Task: estimate the HISS result for Z phase (TaCrN).
Answer: incompressibility 348 GPa

Q: What does r2SCAN+D4 give for KMgPCl6 [No. 149] (+2.4% biaxial strain in the (10-10) plane)?
A: The ⟨ε∞⟩ is 3.018 and the polarization-averaged long-wavelength refractive index is 1.737.

Q: What does DD-RSH-CAM give for Fr2Li3I5 [No. 12]?
A: The calculated energy band gap is 6.16 eV.

Q: What does N12 give for In4As3Sb [R3m] (-1.5% biaxial strain in the (0001) plane, other dimensions held)?
A: The wavenumber of the lowest-lying optical phonon at the Brillouin zone centre (negative if imaginary) is 30.96 cm⁻¹.

Q: What does HSE06 hybrid DFT give for PdNi2Al [P4/mmm] (at 2.5 GPa)?
A: The calculated energy band gap is 0.00 eV.

Task: estimate the HSE06 hybrid DFT result for TaMoCN [No. 160].
Answer: wavenumber of the lowest-lying optical phonon at the Brillouin zone centre (negative if imaginary) 151.4 cm⁻¹

Q: What does HSE06 hybrid DFT give for KNa2TlCl4 [P2/m]?
A: The ΔEf is -1.74 eV per atom.

Task: estimate the DFT (PBEsol) result for WP4 [No. 12].
Answer: mean atomic volume 16.1 Å^3/atom

Q: What does HSE06 hybrid DFT give for Ir2Ag5 [No. 12]?
A: The ΔEf is 0.38 eV per atom.

Q: What does HSE06 hybrid DFT give for Hf3VO8 [Immm]?
A: The highest spin moment of any atom is 0.886 μB.

Q: What does PBEsol+D3(BJ) give for ordered Mg0.5Zn0.5O [No. 123]?
A: The calculated energy band gap is 1.79 eV.
Measurements on Mg0.5Zn0.5O (alloy, P63mc) find a band gap of 4.5 eV (film).

Q: What does rVV10 give for PtPdSe4 [C2/m]?
A: The wavenumber of the lowest-lying optical phonon at the Brillouin zone centre (negative if imaginary) is 82.58 cm⁻¹.

Q: What does r2SCAN meta-GGA give for delafossite silver aluminium oxide [No. 166] (+1.6% biaxial strain in the (0001) plane) (remark: without LO-TO splitting)?
A: The highest Γ-point phonon frequency is 700 cm⁻¹.
As measured, unstrained AgAlO2 (3-layer polytype, R-3m) has a highest zone-centre phonon of 711 cm⁻¹ (powder, Raman).

Task: estimate the DFT (PBEsol) result for LaYBi2 [No. 166] (+1% biaxial strain in the (10-10) plane).
Answer: average DOS within approximately ±0.2 eV of the Fermi level 0.163 states/eV per atom, mean magnitude of the group velocity on the Fermi surface 5.961 10⁵ m/s, energy relative to the unstrained structure 1.674 meV atom⁻¹ and average in-plane stress (tensile positive) 0.825 GPa

Task: estimate the optB86b-vdW result for Pb2SnSSe2 [No. 164] (-1% biaxial strain in the (10-10) plane).
Answer: mean atomic volume 27.2 Å^3/atom

Q: What does MACE-MPA-0 (machine-learned potential) give for VGe2W3 [No. 123]?
A: The mean atomic volume is 14.7 Å^3/atom.